Relaxed structures from a DFT study of Ru on Zr's site in ZrSiO4 (I41/amd)

They can include metastable forms and reference structures, such as a clean host or a free molecule. Learned potentials proposed many of the starting structures, and made any amorphous part.

A periodic cell (O168RuSi42Zr41, charge -1, atomic moments summing to 4.8 μB), relaxed in r2SCAN:
252
Lattice="-13.2452 0 5.988 -6.6226 -13.2452 0 3.3113 3.3113 14.9701" pbc="T T T"
O -4.478 -8.278 0.353
Si -3.309 -4.965 0.749
O -6.623 -10.424 1.145
O -6.622 -12.846 1.194
O -9.932 -12.813 1.819
O -3.298 -6.177 1.829
O -3.312 -3.744 1.821
Si -6.622 -11.604 2.243
Si -6.622 -4.953 2.244
Zr -3.311 -1.655 2.247
O -1.221 -1.667 2.675
O -5.4 -1.644 2.675
O -7.886 -8.28 2.752
O -5.357 -8.28 2.753
O -12.028 -11.596 3.318
O -7.839 -11.597 3.325
O -7.839 -4.96 3.325
O -5.405 -4.96 3.325
Zr -9.932 -11.584 3.742
Zr -9.932 -4.973 3.743
Zr -3.314 -4.972 3.743
Si -6.621 -1.652 3.743
Si -6.622 -8.279 3.751
O -9.955 -9.506 4.179
O -9.956 -7.051 4.179
O -3.288 -7.051 4.18
O -9.933 -2.878 4.167
O -3.311 -2.877 4.17
O -3.309 -0.435 4.169
O -13.231 -9.499 4.811
O -6.621 -9.499 4.837
O -13.232 -7.056 4.811
O -6.622 -7.06 4.837
O -6.621 -2.872 4.816
O -6.622 -0.435 4.819
O 0 -0.44 4.817
Zr -13.244 -11.587 5.238
Zr -6.622 -11.584 5.241
Si -9.938 -8.279 5.238
Zr -13.244 -4.968 5.239
Zr -6.622 -4.974 5.241
Si -9.933 -1.658 5.239
Si -3.311 -1.655 5.239
O -17.766 -11.602 5.658
O -15.331 -11.59 5.667
O -11.155 -11.597 5.666
O -8.713 -11.59 5.668
O -11.155 -4.96 5.668
O -8.713 -4.966 5.668
O -4.53 -4.965 5.668
O -2.09 -4.961 5.669
O -15.302 -8.278 6.292
O -11.151 -8.279 6.322
O -8.719 -8.279 6.313
O -4.524 -8.28 6.314
O -11.15 -1.662 6.313
O -8.713 -1.658 6.312
O -4.53 -1.655 6.312
O -2.091 -1.656 6.312
Si -16.554 -11.591 6.737
Si -9.934 -11.591 6.736
Zr -13.244 -8.278 6.74
Zr -6.622 -8.278 6.735
Si -9.934 -4.966 6.738
Si -3.311 -4.966 6.739
Zr -13.245 -1.656 6.733
Zr -6.622 -1.657 6.735
O -13.239 -10.372 7.163
O -6.624 -10.371 7.167
O -13.24 -6.187 7.164
O -6.626 -6.186 7.167
O -13.245 -3.749 7.162
O -6.626 -3.746 7.161
O -6.623 0.434 7.164
O 0.001 0.434 7.162
O -16.543 -10.38 7.817
O -9.935 -10.373 7.811
O -9.935 -6.185 7.811
O -3.311 -6.187 7.809
O -9.932 -3.748 7.813
O -3.312 -3.745 7.809
O -9.933 0.431 7.808
O -3.311 0.435 7.808
Si -13.244 -11.591 8.234
Zr -16.577 -8.278 8.225
Zr -9.934 -8.279 8.233
Zr -3.313 -8.278 8.233
Si -13.244 -4.968 8.234
Si -6.625 -4.965 8.234
Zr -9.935 -1.656 8.235
Zr -3.312 -1.657 8.234
Si 0 1.653 8.234
O -14.465 -8.28 8.654
O -12.022 -8.279 8.667
O -7.845 -8.279 8.658
O -5.404 -8.281 8.657
O -12.022 -1.667 8.664
O -7.843 -1.656 8.657
O -5.405 -1.654 8.657
O -1.219 -1.654 8.657
O -18.65 -11.598 9.313
O -14.462 -11.594 9.309
O -12.024 -11.59 9.306
O -14.461 -4.963 9.31
O -12.024 -4.968 9.307
O -7.844 -4.964 9.307
O -5.404 -4.963 9.301
O -1.22 1.651 9.306
O 1.219 1.654 9.306
Zr -16.559 -11.584 9.731
Si -13.251 -8.28 9.729
Si -6.625 -8.28 9.728
Zr -9.932 -4.967 9.733
Zr -3.313 -4.967 9.733
Si -13.245 -1.659 9.731
Si -6.624 -1.655 9.73
Si 0 -1.654 9.73
Zr -3.311 1.654 9.731
O -3.313 -0.434 10.148
O -16.534 -9.506 10.168
O -9.933 -9.499 10.156
O -9.933 -7.059 10.156
O -3.312 -7.065 10.153
O -9.932 -2.875 10.158
O -3.312 -2.868 10.153
O -9.931 -0.435 10.155
O -13.247 -9.498 10.804
O -6.631 -9.501 10.798
O -13.248 -7.06 10.803
O -6.626 -7.059 10.798
O -13.243 -2.877 10.806
O -6.625 -2.874 10.8
O -6.627 -0.433 10.8
O 0.006 -0.433 10.799
Si -16.55 -8.278 11.227
Si -9.933 -8.279 11.227
Si -3.312 -8.284 11.228
Zr -13.248 -4.968 11.227
Zr -6.616 -4.967 11.226
Si -9.932 -1.654 11.228
Si -3.312 -1.649 11.229
Zr -6.624 1.655 11.228
Zr 0 1.656 11.229
O -11.157 -4.967 11.649
O -4.531 -4.966 11.631
O -2.093 -4.967 11.63
O -17.776 -11.594 11.655
O -15.335 -11.596 11.655
O -8.719 -4.967 11.652
O -4.532 1.654 11.652
O -2.094 1.652 11.651
O 2.093 1.66 11.652
O -15.334 -8.278 12.307
O -11.155 -8.28 12.296
O -8.714 -8.278 12.299
O -4.54 -8.301 12.287
O -11.153 -1.653 12.298
O -8.713 -1.654 12.3
O -4.539 -1.633 12.288
O -2.084 -1.633 12.288
Zr -13.247 -8.278 12.725
Zr -6.617 -8.276 12.723
Si -9.939 -4.967 12.724
Si -3.312 -4.967 12.717
Zr -13.245 -1.655 12.723
Zr -6.617 -1.658 12.724
Zr -0.006 -1.658 12.725
Si -9.933 1.653 12.725
Si -3.312 1.65 12.727
O -13.245 -10.369 13.149
O -6.629 -10.371 13.146
O -13.243 -6.185 13.148
O -6.631 -6.183 13.141
O -13.242 -3.747 13.149
O -6.631 -3.749 13.141
O -6.628 0.439 13.146
O 0.004 0.438 13.146
O -3.312 -6.231 13.715
O -3.312 -3.702 13.715
O -16.556 -10.372 13.795
O -9.936 -10.367 13.791
O -9.947 -6.189 13.791
O -9.947 -3.744 13.791
O -9.934 0.435 13.798
O -3.312 0.436 13.801
Zr -9.934 -8.277 14.22
Zr -3.311 -8.257 14.231
Si -13.245 -4.966 14.221
Si -6.638 -4.966 14.223
Zr -9.934 -1.657 14.221
Zr -3.311 -1.677 14.231
Si -6.624 1.656 14.221
Si 0 1.656 14.22
O -14.464 -8.28 14.647
O -12.027 -8.279 14.643
O -7.847 -8.277 14.647
O -5.413 -8.289 14.638
O -12.027 -1.653 14.643
O -7.847 -1.656 14.648
O -5.413 -1.643 14.638
O -1.21 -1.644 14.64
O -14.468 -4.965 15.286
O -12.028 -4.966 15.295
O -7.88 -4.965 15.271
O -5.457 -4.966 15.321
O -7.845 1.656 15.292
O -5.405 1.659 15.293
O -1.219 1.661 15.293
O 1.218 1.652 15.293
Si -13.244 -8.279 15.719
Si -6.625 -8.279 15.718
Zr -9.936 -4.967 15.723
Ru -3.312 -4.967 15.719
Si -6.624 -1.653 15.719
Zr -9.935 1.658 15.719
Zr -3.311 1.656 15.715
O -16.556 -9.5 16.135
O -9.937 -9.495 16.141
O -9.94 -7.06 16.143
O -9.94 -2.87 16.141
O -3.311 -2.822 16.115
O -9.936 -0.434 16.144
O -3.311 -0.401 16.163
O -13.24 -9.5 16.788
O -13.243 -7.058 16.788
O -6.635 -7.067 16.797
O -13.245 -2.875 16.787
O -6.634 -2.865 16.798
O -6.623 -0.43 16.788
Si -9.937 -8.278 17.216
Zr -13.251 -4.967 17.215
Zr -6.601 -4.967 17.205
Si -9.936 -1.653 17.217
Zr -6.621 1.656 17.217
O -11.152 -4.966 17.644
O -8.712 -4.966 17.631
O -8.714 1.658 17.64
O -4.532 1.666 17.644
O -15.33 -8.3 18.276
O -11.156 -8.279 18.289
O -11.156 -1.655 18.288
O -8.716 -1.649 18.288
Zr -13.251 -8.277 18.713
Si -9.925 -4.966 18.71
Si -9.933 1.661 18.715
O -13.239 -6.185 19.131
O -13.24 -3.75 19.131
O -6.619 2.873 19.137
O -9.934 0.434 19.781
O -9.933 2.875 19.79
Si -13.232 -4.967 20.212
O -12.02 -1.657 20.636

A periodic cell (O168RuSi42Zr41, charge +1, atomic moments summing to 2.8 μB), relaxed in r2SCAN with forces of up to 0.11 eV/Å left:
252
Lattice="-13.2452 0 5.988 -6.6226 -13.2452 0 3.3113 3.3113 14.9701" pbc="T T T"
O -4.654 -8.278 0.353
Si -3.316 -4.971 0.746
O -6.62 -12.721 1.161
O -6.621 -10.259 1.194
O -9.932 -12.803 1.826
O -3.325 -6.197 1.818
O -3.309 -3.754 1.823
Zr -3.309 -1.656 2.241
Si -6.621 -11.534 2.26
Si -6.62 -5.023 2.259
O -7.808 -8.279 2.665
O -5.439 -8.278 2.664
O -5.403 -1.677 2.663
O -1.214 -1.633 2.664
O -12.024 -11.583 3.316
O -7.843 -11.548 3.32
O -7.841 -5.01 3.32
O -5.399 -5.008 3.32
Zr -9.938 -11.594 3.744
Zr -9.936 -4.961 3.744
Zr -3.302 -4.962 3.745
Si -6.621 -1.663 3.739
Si -6.623 -8.279 3.816
O -9.916 -9.488 4.159
O -9.916 -7.067 4.158
O -3.33 -7.068 4.157
O -9.93 -2.876 4.169
O -3.306 -2.874 4.163
O -3.311 -0.436 4.164
O -13.266 -9.493 4.816
O -6.624 -9.507 4.831
O -13.266 -7.063 4.815
O -6.624 -7.05 4.831
O -6.621 -2.881 4.813
O -6.621 -0.44 4.807
O 0.004 -0.43 4.813
Zr -13.249 -11.592 5.236
Si -9.931 -8.277 5.247
Zr -13.248 -4.958 5.24
Si -9.93 -1.652 5.239
Si -3.308 -1.655 5.239
Zr -6.62 -11.607 5.258
Zr -6.618 -4.949 5.256
O -17.783 -11.583 5.665
O -15.342 -11.586 5.662
O -11.153 -11.578 5.659
O -8.714 -11.59 5.662
O -11.152 -4.973 5.661
O -8.713 -4.966 5.664
O -4.525 -4.964 5.664
O -2.087 -4.973 5.658
O -15.427 -8.276 6.318
O -11.161 -8.276 6.305
O -8.709 -8.277 6.314
O -4.538 -8.28 6.314
O -8.71 -1.652 6.311
O -4.529 -1.656 6.308
O -2.086 -1.653 6.308
O -11.15 -1.645 6.311
Si -16.562 -11.585 6.734
Si -9.935 -11.585 6.736
Zr -13.252 -8.273 6.719
Si -9.934 -4.967 6.738
Si -3.304 -4.969 6.738
Zr -13.24 -1.629 6.736
Zr -6.619 -1.649 6.741
Zr -6.62 -8.278 6.78
O -13.254 -10.359 7.156
O -6.622 -10.376 7.17
O -13.252 -6.182 7.156
O -6.62 -6.18 7.167
O -13.242 -3.734 7.16
O -6.62 -3.744 7.163
O -6.621 0.445 7.155
O 0.004 0.432 7.164
O -16.571 -10.359 7.804
O -9.931 -10.365 7.807
O -9.93 -6.187 7.81
O -3.308 -6.191 7.807
O -9.934 -3.745 7.807
O -3.303 -3.746 7.806
O -9.934 0.445 7.813
O -3.312 0.439 7.803
Si -13.245 -11.581 8.229
Zr -16.502 -8.278 8.242
Zr -9.934 -8.276 8.243
Zr -3.302 -8.28 8.238
Si -13.241 -4.958 8.229
Si -6.619 -4.96 8.241
Zr -9.928 -1.655 8.232
Zr -3.306 -1.655 8.231
Si 0.003 1.649 8.242
O -14.455 -8.275 8.649
O -12.025 -8.275 8.644
O -12.026 -1.631 8.65
O -7.834 -8.276 8.669
O -5.404 -8.278 8.668
O -7.839 -1.651 8.657
O -5.401 -1.653 8.656
O -1.212 -1.659 8.656
O -14.466 -11.578 9.3
O -12.026 -11.583 9.302
O -18.645 -11.547 9.309
O -14.463 -4.969 9.3
O -12.022 -4.963 9.304
O -7.838 -4.962 9.309
O -5.398 -4.963 9.308
O 1.224 1.65 9.31
O -1.218 1.651 9.31
Zr -16.55 -11.596 9.733
Zr -9.932 -11.586 9.73
Si -13.231 -8.276 9.729
Si -6.619 -8.278 9.749
Zr -9.925 -4.967 9.734
Zr -3.306 -4.968 9.731
Si -6.619 -1.653 9.732
Si 0.007 -1.659 9.731
Si -13.241 -1.649 9.727
O -16.575 -9.49 10.145
O -3.307 -2.871 10.148
O -3.308 -0.431 10.14
O -9.932 -9.496 10.156
O -9.93 -7.057 10.158
O -3.307 -7.066 10.15
O -9.932 -2.874 10.151
O -9.932 -0.435 10.157
O -13.241 -9.496 10.797
O -6.623 -9.502 10.812
O -13.24 -7.057 10.796
O -6.62 -7.058 10.818
O -13.241 -2.871 10.795
O -6.619 -2.871 10.807
O -6.624 -0.431 10.8
O 0.009 -0.438 10.802
Si -16.562 -8.279 11.233
Si -9.928 -8.278 11.23
Si -3.308 -8.289 11.216
Zr -13.233 -4.968 11.225
Zr -6.6 -4.965 11.231
Si -9.929 -1.658 11.229
Si -3.308 -1.647 11.214
Zr -6.616 1.657 11.228
Zr 0.003 1.653 11.231
O -15.335 -11.585 11.647
O -4.52 -4.967 11.638
O -2.095 -4.968 11.636
O -17.774 -11.594 11.653
O -11.138 -4.966 11.656
O -8.691 -4.966 11.658
O -4.528 1.651 11.653
O -2.088 1.651 11.655
O 2.096 1.656 11.654
O -15.337 -8.28 12.294
O -11.147 -8.279 12.304
O -8.709 -8.279 12.304
O -4.529 -8.305 12.288
O -11.149 -1.659 12.302
O -8.709 -1.661 12.301
O -4.529 -1.631 12.285
O -2.086 -1.632 12.285
Zr -13.238 -8.279 12.724
Zr -6.617 -8.279 12.731
Si -9.913 -4.97 12.723
Si -3.308 -4.968 12.734
Zr -13.24 -1.664 12.729
Zr -6.617 -1.656 12.724
Zr 0.001 -1.658 12.721
Si -3.308 1.649 12.727
Si -9.929 1.654 12.725
O -13.24 -10.371 13.149
O -13.237 -6.189 13.143
O -13.237 -3.751 13.143
O -6.621 0.432 13.147
O -6.62 -10.371 13.154
O -6.558 -6.187 13.166
O -6.559 -3.746 13.164
O 0.004 0.432 13.153
O -3.308 -6.231 13.732
O -3.308 -3.704 13.731
O -16.555 -10.371 13.795
O -9.929 -10.38 13.804
O -9.909 -6.185 13.803
O -9.91 -3.755 13.804
O -9.925 0.433 13.796
O -3.307 0.43 13.802
Zr -9.927 -8.288 14.221
Zr -3.309 -8.255 14.184
Si -13.236 -4.971 14.216
Si -6.518 -4.967 14.231
Zr -9.925 -1.657 14.222
Zr -3.309 -1.681 14.184
Si -6.619 1.652 14.22
Si 0.003 1.653 14.223
O -14.457 -8.279 14.642
O -12.018 -8.277 14.646
O -7.834 -8.276 14.649
O -12.017 -1.664 14.647
O -7.832 -1.662 14.647
O -5.39 -1.665 14.649
O -1.226 -1.666 14.648
O -5.39 -8.27 14.653
O -14.454 -4.969 15.29
O -12.013 -4.97 15.285
O -7.751 -4.969 15.305
O -5.278 -4.967 15.325
O -5.398 1.643 15.293
O -1.216 1.646 15.297
O -7.837 1.65 15.294
O 1.223 1.662 15.297
Si -13.239 -8.28 15.717
Si -6.614 -8.274 15.72
Zr -9.933 -4.973 15.701
Si -6.612 -1.662 15.718
Zr -3.31 1.63 15.717
Zr -9.931 1.651 15.719
Ru -3.311 -4.967 16.011
O -16.551 -9.506 16.131
O -9.93 -9.512 16.145
O -9.924 -7.062 16.14
O -9.922 -2.888 16.143
O -3.308 -0.524 16.131
O -9.929 -0.445 16.143
O -3.31 -2.987 16.163
O -13.235 -9.502 16.786
O -13.24 -7.062 16.793
O -6.607 -7.048 16.791
O -13.239 -2.879 16.793
O -6.605 -2.889 16.788
O -6.618 -0.446 16.796
Si -9.933 -8.285 17.211
Zr -13.263 -4.97 17.211
Zr -6.682 -4.967 17.226
Si -9.931 -1.665 17.214
Zr -6.623 1.655 17.211
O -11.171 -4.97 17.634
O -8.732 -4.97 17.638
O -4.525 1.632 17.632
O -8.711 1.654 17.642
O -15.332 -8.305 18.274
O -11.152 -8.278 18.286
O -11.15 -1.661 18.288
O -8.712 -1.667 18.289
Zr -13.247 -8.279 18.709
Si -9.963 -4.967 18.709
Si -9.931 1.66 18.715
O -13.304 -6.188 19.148
O -13.305 -3.748 19.147
O -6.616 2.875 19.132
O -9.931 0.442 19.79
O -9.931 2.878 19.791
Si -13.349 -4.967 20.215
O -12.029 -1.659 20.633

A periodic cell (O64RuSi16Zr15, charge +2, net moment 2 μB), relaxed in HSE06 with forces of up to 0.22 eV/Å left:
96
Lattice="6.6226 -6.6226 5.988 6.6226 6.6226 5.988 -6.6226 -6.6226 5.988" pbc="T T T"
O -1.216 -1.656 2.661
O 1.217 -1.655 2.663
Si 0 -1.65 3.736
Zr 3.303 1.652 3.738
O 3.389 -2.869 4.176
O 3.372 -0.438 4.179
O 0 -2.855 4.833
O 0.001 -0.44 4.819
Zr 0 -4.956 5.245
Si 3.42 -1.654 5.24
O -4.528 -4.981 5.658
O -2.095 -4.96 5.659
O 2.096 -4.959 5.658
O 4.528 -4.979 5.656
O 4.544 1.65 5.665
O 2.103 1.651 5.652
O 2.214 -1.658 6.331
O 4.701 -1.655 6.342
Si -3.313 -4.967 6.737
Si 3.314 -4.966 6.736
Zr -0.001 -1.651 6.707
Si 3.317 1.651 6.737
Zr 6.624 4.99 6.751
Ru 6.624 -1.562 6.852
O 0 -6.174 7.136
O 6.622 -3.61 7.123
O 6.622 2.807 7.136
O 6.623 -6.09 7.152
O 0.001 -3.736 7.168
O 6.624 0.356 7.157
O -3.313 -6.179 7.824
O 3.313 -6.178 7.823
O -3.32 -3.739 7.808
O 3.32 -3.74 7.809
O 3.34 0.421 7.802
O 3.307 2.865 7.82
Zr -3.302 -8.279 8.228
Zr 3.304 -8.278 8.237
Si 0 -4.972 8.226
Si 6.623 -4.865 8.222
Zr 3.249 -1.659 8.26
Si 6.623 1.637 8.253
O 5.481 -1.632 8.543
O 7.766 -1.639 8.543
O -1.206 -1.653 8.639
O 1.206 -1.653 8.639
O -1.206 -8.24 8.676
O 1.207 -8.235 8.674
O -1.203 -4.999 9.323
O 1.204 -4.999 9.322
O 5.408 -4.906 9.298
O 7.838 -4.905 9.299
O 5.402 1.637 9.305
O 7.843 1.638 9.306
Si 0.001 -8.346 9.749
Zr 3.322 -4.971 9.73
Si 0 -1.658 9.73
Si 6.623 -1.644 9.739
Zr 3.298 1.655 9.735
Zr 9.947 1.655 9.73
O 3.329 -2.862 10.142
O 9.917 -2.863 10.142
O 3.346 -0.457 10.139
O 9.9 -0.457 10.139
O 3.233 -9.494 10.165
O 3.252 -7.058 10.167
O 0.005 -9.618 10.712
O -0.001 -2.876 10.802
O 6.621 -2.86 10.778
O 0 -0.464 10.822
O 6.626 -0.43 10.779
O -0.002 -7.223 10.986
Zr 0.001 -11.62 11.204
Si 3.203 -8.276 11.225
Zr 6.62 -4.967 11.221
Zr 0.001 -4.921 11.197
Si 3.318 -1.658 11.239
Si 9.928 -1.658 11.239
O 4.52 -4.971 11.641
O 2.079 -4.973 11.653
O 1.922 -8.275 12.328
O 4.408 -8.282 12.318
O 2.09 -1.656 12.3
O 4.536 -1.657 12.313
O 8.712 -1.66 12.315
O 11.154 -1.656 12.302
Si 3.306 -4.971 12.726
Zr 6.621 -1.651 12.747
O 6.623 -6.2 13.117
O 6.625 -3.754 13.147
O 3.282 -6.203 13.79
O 3.315 -3.756 13.809
Zr 3.375 -8.28 14.246
Si 6.623 -4.99 14.207
O 5.402 -5.025 15.277
O 7.844 -5.028 15.276

A periodic cell (O64RuSi16Zr15, charge +1, net moment 3 μB), relaxed in HSE06 with forces of up to 0.19 eV/Å left:
96
Lattice="6.6226 -6.6226 5.988 6.6226 6.6226 5.988 -6.6226 -6.6226 5.988" pbc="T T T"
O -1.222 -1.66 2.653
O 1.21 -1.66 2.654
Si -0.006 -1.66 3.726
Zr 3.313 1.647 3.746
O 3.36 -2.874 4.177
O 3.361 -0.447 4.176
O -0.006 -2.868 4.815
O -0.006 -0.452 4.815
Zr -0.007 -4.957 5.25
Si 3.414 -1.66 5.253
O -4.541 -4.969 5.66
O -2.105 -4.964 5.662
O 2.094 -4.964 5.661
O 4.529 -4.968 5.659
O 2.094 1.643 5.661
O 4.529 1.648 5.66
O 2.175 -1.66 6.321
O 4.657 -1.66 6.348
Si -3.325 -4.968 6.738
Si 3.313 -4.967 6.738
Zr -0.007 -1.66 6.703
Si 3.313 1.647 6.737
Zr 6.617 4.962 6.729
O 6.617 -6.1 7.143
O -0.005 -3.735 7.14
Ru 6.617 -1.66 7.057
O 6.617 2.779 7.143
O -0.005 -6.17 7.156
O 6.617 -3.619 7.199
O 6.616 0.298 7.198
O -3.321 -6.181 7.821
O 3.309 -6.181 7.821
O -3.339 -3.743 7.809
O 3.327 -3.743 7.809
O 3.327 0.423 7.809
O 3.309 2.86 7.821
Zr -3.299 -8.284 8.236
Zr 3.288 -8.284 8.239
Si -0.006 -4.949 8.225
Si 6.617 -4.918 8.247
Zr 3.241 -1.659 8.24
Si 6.617 1.596 8.247
O -1.214 -8.283 8.649
O 1.203 -8.283 8.648
O -1.211 -1.661 8.64
O 1.199 -1.66 8.64
O 5.449 -1.661 8.636
O 7.785 -1.661 8.636
O -1.227 -4.927 9.292
O 1.216 -4.927 9.292
O 5.401 -4.936 9.315
O 7.833 -4.936 9.316
O 5.4 1.615 9.315
O 7.834 1.615 9.315
Zr 3.297 -4.976 9.737
Si -0.006 -1.66 9.738
Zr 3.297 1.655 9.734
Zr 9.936 1.656 9.731
Si -0.006 -8.283 9.757
Si 6.617 -1.66 9.81
O 3.323 -2.866 10.141
O 9.91 -2.867 10.141
O 3.324 -0.454 10.142
O 9.911 -0.454 10.141
O 3.251 -9.498 10.164
O 3.251 -7.068 10.164
O -0.006 -9.552 10.743
O -0.006 -7.011 10.739
O -0.006 -2.873 10.812
O 6.617 -2.886 10.823
O -0.006 -0.447 10.812
O 6.617 -0.435 10.824
Zr -0.005 -11.566 11.185
Si 3.197 -8.283 11.239
Zr -0.005 -4.999 11.186
Zr 6.616 -4.986 11.241
Si 3.308 -1.66 11.234
Si 9.926 -1.66 11.234
O 2.081 -4.975 11.649
O 4.518 -4.979 11.65
O 1.955 -8.283 12.335
O 4.436 -8.283 12.308
O 2.087 -1.66 12.302
O 4.527 -1.66 12.307
O 8.708 -1.66 12.308
O 11.146 -1.66 12.303
Si 3.298 -4.975 12.726
Zr 6.616 -1.661 12.784
O 6.617 -6.209 13.13
O 6.617 -3.773 13.144
O 3.284 -6.2 13.796
O 3.301 -3.761 13.809
Zr 3.37 -8.282 14.226
Si 6.617 -4.993 14.212
O 5.396 -5.014 15.28
O 7.838 -5.014 15.28

A periodic cell (O64RuSi16Zr15, net moment 4 μB), relaxed in HSE06 with forces of up to 0.20 eV/Å left:
96
Lattice="6.6226 -6.6226 5.988 6.6226 6.6226 5.988 -6.6226 -6.6226 5.988" pbc="T T T"
O -1.22 -1.661 2.664
O 1.209 -1.661 2.666
Si -0.006 -1.661 3.743
Zr 3.312 1.656 3.746
O 3.346 -2.874 4.175
O 3.346 -0.447 4.174
O -0.006 -2.878 4.817
O -0.006 -0.444 4.816
Zr -0.006 -4.981 5.242
Si 3.366 -1.66 5.256
O -4.537 -4.961 5.664
O -2.104 -4.968 5.66
O 2.093 -4.967 5.659
O 4.525 -4.961 5.663
O 2.092 1.646 5.659
O 4.526 1.641 5.664
O 2.136 -1.661 6.32
O 4.584 -1.66 6.367
Si -3.321 -4.968 6.74
Si 3.31 -4.967 6.739
Zr -0.007 -1.657 6.734
Si 3.308 1.647 6.739
Zr 6.618 4.963 6.743
Ru 6.617 -1.661 6.8
O -0.005 -3.745 7.144
O 6.617 -3.653 7.129
O 6.616 0.333 7.129
O -0.005 -6.175 7.162
O 6.617 -6.113 7.151
O 6.616 2.792 7.152
O -3.323 -6.184 7.819
O 3.31 -6.184 7.819
O -3.32 -3.752 7.816
O 3.309 -3.752 7.816
O 3.309 0.432 7.816
O 3.311 2.863 7.818
Zr -3.305 -8.284 8.232
Zr 3.293 -8.284 8.237
Si -0.005 -4.954 8.229
Si 6.617 -4.897 8.227
Si 6.617 1.576 8.228
Zr 3.307 -1.66 8.257
O -1.223 -8.283 8.629
O 1.212 -8.283 8.629
O -1.218 -1.661 8.652
O 1.206 -1.662 8.651
O 5.373 -1.66 8.744
O 7.859 -1.66 8.742
O -1.226 -4.937 9.298
O 1.215 -4.937 9.298
O 5.402 -4.918 9.303
O 7.832 -4.918 9.303
O 5.4 1.597 9.302
O 7.833 1.598 9.303
Si -0.006 -8.283 9.713
Zr 3.302 -4.967 9.735
Si -0.006 -1.66 9.735
Zr 3.298 1.647 9.732
Zr 9.935 1.646 9.73
Si 6.617 -1.66 9.775
O 3.266 -9.498 10.163
O 3.266 -7.068 10.163
O 3.279 -2.878 10.165
O 9.953 -2.878 10.165
O 3.279 -0.442 10.165
O 9.953 -0.442 10.166
O -0.006 -9.537 10.721
O -0.006 -7.027 10.72
O -0.006 -2.873 10.819
O 6.618 -2.879 10.847
O -0.006 -0.447 10.818
O 6.618 -0.442 10.848
Zr -0.005 -11.573 11.197
Si 3.245 -8.282 11.243
Zr -0.006 -4.992 11.197
Zr 6.614 -4.965 11.235
Si 3.292 -1.66 11.237
Si 9.942 -1.66 11.237
O 4.518 -4.975 11.648
O 2.084 -4.982 11.652
O 4.475 -8.284 12.307
O 2.079 -1.66 12.317
O 4.513 -1.659 12.305
O 8.722 -1.66 12.306
O 11.154 -1.66 12.318
O 2.028 -8.282 12.354
Si 3.302 -4.975 12.727
Zr 6.616 -1.661 12.739
O 6.617 -6.198 13.134
O 6.617 -3.767 13.151
O 3.302 -6.191 13.804
O 3.299 -3.759 13.806
Zr 3.305 -8.281 14.244
Si 6.617 -4.988 14.217
O 5.397 -5.004 15.287
O 7.836 -5.004 15.287

A periodic cell (O64RuSi16Zr15, charge -1, net moment 5 μB), relaxed in HSE06 with forces of up to 0.14 eV/Å left:
96
Lattice="6.6226 -6.6226 5.988 6.6226 6.6226 5.988 -6.6226 -6.6226 5.988" pbc="T T T"
O -1.225 -1.661 2.674
O 1.213 -1.661 2.675
Si -0.006 -1.661 3.746
Zr 3.311 1.655 3.747
O 3.301 -2.875 4.161
O 3.302 -0.446 4.16
O -0.006 -2.879 4.818
O -0.006 -0.442 4.817
Zr -0.006 -4.975 5.244
Si 3.289 -1.66 5.244
O -4.527 -4.976 5.661
O -2.099 -4.97 5.667
O 2.088 -4.969 5.667
O 4.515 -4.976 5.66
O 2.087 1.649 5.666
O 4.515 1.656 5.66
O 2.058 -1.66 6.304
O 4.468 -1.66 6.343
Si -3.317 -4.972 6.74
Si 3.306 -4.971 6.74
Zr -0.007 -1.657 6.747
Ru 6.617 -1.661 6.74
Si 3.305 1.651 6.74
Zr 6.618 4.963 6.735
O 6.617 -3.811 7.137
O 6.617 0.491 7.137
O -0.005 -6.183 7.168
O 6.617 -6.217 7.175
O -0.005 -3.756 7.155
O 6.616 2.896 7.176
O -3.319 -6.19 7.814
O 3.307 -6.189 7.814
O -3.313 -3.762 7.821
O 3.301 -3.762 7.821
O 3.301 0.442 7.82
O 3.307 2.869 7.813
Zr -3.316 -8.284 8.231
Zr 3.304 -8.284 8.236
Si -0.006 -4.965 8.241
Si 6.617 -4.988 8.238
Zr 3.329 -1.66 8.229
Si 6.617 1.667 8.239
O -1.226 -8.282 8.634
O 1.214 -8.282 8.633
O -1.224 -1.661 8.658
O 1.213 -1.661 8.658
O 5.358 -1.66 8.746
O 7.876 -1.66 8.747
O -1.229 -4.953 9.304
O 1.218 -4.953 9.304
O 5.402 -4.976 9.319
O 7.832 -4.976 9.32
O 5.4 1.655 9.319
O 7.833 1.655 9.32
Si -0.006 -8.283 9.717
Zr 3.303 -4.967 9.737
Si -0.006 -1.66 9.733
Zr 3.3 1.648 9.734
Zr 9.933 1.647 9.732
Si 6.617 -1.66 9.751
O 3.31 -9.499 10.15
O 3.31 -7.067 10.149
O 3.288 -2.882 10.163
O 9.946 -2.882 10.163
O 3.288 -0.438 10.163
O 9.946 -0.438 10.164
O -0.006 -9.541 10.722
O -0.006 -7.024 10.721
O -0.006 -2.877 10.81
O 6.617 -2.88 10.834
O -0.006 -0.443 10.81
O 6.617 -0.441 10.835
Zr -0.005 -11.571 11.236
Si 3.322 -8.283 11.23
Zr -0.006 -4.993 11.235
Zr 6.614 -4.97 11.237
Si 3.3 -1.66 11.228
Si 9.934 -1.66 11.228
O 2.095 -4.967 11.649
O 4.523 -4.973 11.655
O 2.144 -8.283 12.331
O 4.552 -8.284 12.292
O 2.089 -1.66 12.311
O 4.519 -1.66 12.3
O 8.716 -1.66 12.301
O 11.143 -1.66 12.312
Si 3.306 -4.971 12.728
Zr 6.616 -1.661 12.728
O 6.617 -6.187 13.145
O 6.618 -3.759 13.157
O 3.309 -6.181 13.808
O 3.302 -3.754 13.801
Zr 3.283 -8.281 14.217
Si 6.617 -4.977 14.229
O 5.394 -4.989 15.293
O 7.84 -4.989 15.293
